DFT results

| formula | space group | case | functional | remark | result | measured |
|---|---|---|---|---|---|---|
| rutile germanium dioxide | P42/mnm | Sb_Ge defect, 1/8 substitution | GGA-PBE | doubtful: it includes the strain energy of another functional's geometry | ΔE_sub 2.6 eV | - |
| 4H-germanium | - | (0001) surface plane, hydrogen-terminated film, 6.7 Å thick | rSCAN | - | CBM depth below vacuum 3.7 eV | - |
| ordered Ge0.25Si0.75 | R-3m | - | r²SCAN | - | a 4.894 Å; unit-cell parameter c 12.77 Å | - |
| rhombohedral aluminum carbide | - | with +1.5% equibiaxial strain applied parallel to (0001) | HSEsol | - | calculated width of the largest electronic gap close to E_F 2.113 eV; calculated energy gap between occupied and unoccupied states 2.113 eV | unstrained Al4C3 (R-3m): band gap = 3.0 eV (approximate value) |
| CGe6Si5 | P3m1 | neutral V_Ge defect (site 2 of 6), relative to the pure elements, supercell of 36 atoms | PET-OMAD-S (machine-learned potential) | - | defect formation enthalpy ΔH_f 2.0 eV | - |
| fluorite CdF2 | Fm-3m | (111) surface, 9.5 Å film | r²SCAN | - | CBM depth below vacuum 4.6 eV | CdF2 (fluorite, Fm-3m): electron affinity = 4 eV (single crystal, photoemission yield) |
| ordered In0.5Ga0.5P | R-3m | - | GGA-PBE | - | volume 19 Å3/atom | - |
| GaIn2O6Sc | R3 | - | LDA | doubtful | hole effective mass (harmonic mean over directions) 1.934 m0 | - |
| Ca3S2Se | P-6m2 | (11-20) surface, 4.0 Å film | r2SCAN+rVV10 | - | CBM depth below vacuum 2.3 eV | - |
| zinc-blende indium antimonide | F-43m | - | GGA-PBEsol | - | a 6.520 Å | a = 6.479 Å (cubic) |
| ScFeO3 | R32 | - | r²SCAN | not the ground state; doubtful | effective mass of electrons 5.08 m0 | - |
| S4SnZr | Imma | (110) surface plane, d_slab = 7.6 Å | HSE06@PBE | - | E_vac − E_VBM 6.7 eV | - |
| GeN4Si2 | Cc | neutral V_Si defect (site 1 of 2), 28-atom host supercell | GGA-PBEsol | - | total magnetization of the cell 4 μB | - |
| LT-GePtTi | - | neutral Ge_Pt defect, relative to the pure elements, supercell of 24 atoms | LAK | doubtful: it includes the strain energy of another functional's geometry | defect formation enthalpy ΔH_f 5.4 eV | - |
| AsCo2KSb | I4mm | - | SevenNet-0 (machine-learned potential) | - | lowest ω_opt(Γ) (< 0 if imaginary) 77.97 cm⁻¹ | - |
| Al3Cu2 | P-3m1 | (10-10) surface plane, d_slab = 10.8 Å | GGA-PBE | - | electron work function 4.5 eV | - |
| ZnS (zinc sulfide) | I-4m2 | neutral V_S defect, 32-atom supercell at -1.2% (001) epitaxial strain | GGA-PBE | - | average outward breathing displacement of the defect's nearest neighbours -0.308 Å; largest displacement of a host atom 0.309 Å | - |
| MoSSe | P-3m1 | sheet, 1 layer | rev-vdW-DF2 | - | calculated E_g 1.7 eV | MoSSe (P3m1): optical gap = 1.68 eV (film, 1 layer, photoluminescence) |
| L12 hafnium trialuminide | - | (111) surface plane, d_slab = 16.4 Å | GGA-PBEsol | - | density of electronic states g(E) within roughly 0.2 eV on either side of the Fermi level 0.392 states/eV per atom | - |
| CHfOZr | R3m | (11-20) surface plane, d_slab = 4.9 Å | MACE-MPA-0 (machine-learned potential) | - | surface formation energy 2.3 J m⁻² | - |
| IrMn3 | P63/mmc | (10-10) surface plane, d_slab = 8.9 Å | GGA-PBE | doubtful | average nearest-neighbour interatomic distance 2.406 Å; film thickness measured between the outermost atomic centers 7.335 Å; shortest interatomic contact 2.341 Å | - |
| NbO9Sr3Ta2 | P-3m1 | - | GGA-PBEsol | - | volume 13 Å3/atom | - |
| PtPdSe2S2 | P-1 | - | rev-vdW-DF2 | - | formation energy -0.3 eV atom⁻¹ | - |
| HfN6Ti4Zr | C2/m | (100) surface plane, d_slab = 13.8 Å | GGA-PBEsol | - | electron work function 3.4 eV | - |